Calculated properties

Crystal & Space group & System & Functional & Remark & Volume [Å³ per atom] & measured \\
\hline
Ti$_2$MnIn & P4/mmm & 4 GPa & r2SCAN & - & 16 & - \\
fcc Ar & Fm-3m & at 2 GPa & HSE06+D3 & - & 31 & - \\
NbMoSi$_2$C$_4$ & P3m1 & - & PET-OMat-S (machine-learned potential) & - & 12 & - \\
SbBSe & R$\bar{3}$m & (0001) plane strained biaxially by +1.5% & r²SCAN+rVV10 & - & 20 & - \\
β-oxygen & - & - & optB88-vdW & - & 14 & - \\
C$_6$H$_4$Br$_2$O$_2$S & Pc & (001) plane strained biaxially by +1% & PET-MAD-S 1.6+D3(BJ) (machine-learned potential) & - & 14 & - \\
WCoGe & Pnma & - & MACE-MPA-0 (machine-learned potential) & - & 13 & - \\
wurtzite lithium bromide & P6$_3$mc & - & PBEsol & - & 25 & LiBr (Fm-3m): volume = 20.81 Å³/atom (diffraction) \\
Ca$_2$Ga$_2$O$_5$ & Ima2 & ε_[010] = -2.4%, uniaxial & r2SCAN & - & 12 & - \\
Ag$_3$VTe$_4$ & P$\bar{4}$3m & - & HSE06 & - & 34 & - \\
rhenium triboride (ReB$_3$) & R$\bar{3}$m & - & r2SCAN & - & 9 & - \\
YLu$_2$TaO$_7$ & Cmcm & (001) plane strained biaxially by +1.5% & r2SCAN & - & 13 & - \\
Zr$_2$CoNiSi$_2$ & C2/m & ε_[100] = -1.5%, uniaxial & r2SCAN & - & 15 & - \\
Hf2ZnC & P63/mmc & - & r2SCAN & - & 16 & - \\
PrVO3 & Pm-3m & - & r2SCAN & doubtful & 12 & volume = 11.77 Å³/atom (diffraction) \\
CoNi$_2$ & C2/m & ε_[010] = -3%, uniaxial & PBEsol & - & 10 & - \\
CuAuLi8 & I41/a & - & r2SCAN & - & 16 & - \\
PbAg$_2$GeO$_4$ & I222 & 4 GPa & SevenNet-0 (machine-learned potential) & - & 15 & - \\
CaAl$_2$As$_2$ & R$\bar{3}$m & - & PET-OMAD-S (machine-learned potential) & - & 23 & - \\
CI$_3$F$_3$Si & C2/m & 4.5 GPa & r²SCAN+D3(BJ) & - & 22 & - \\
Ca3In2Ge4 & C2/m & - & r2SCAN & - & 24 & - \\
Ni$_2$PtAl$_3$ & P3m1 & (10$\bar{1}$0) plane strained biaxially by +1% & rVV10 & - & 14 & - \\
Ba$_2$ZnSeO$_6$ & Fm$\bar{3}$m & - & PET-OMat-S (machine-learned potential) & - & 13 & - \\
Y$_2$ZnSi & P4/mmm & - & r2SCAN & - & 22 & - \\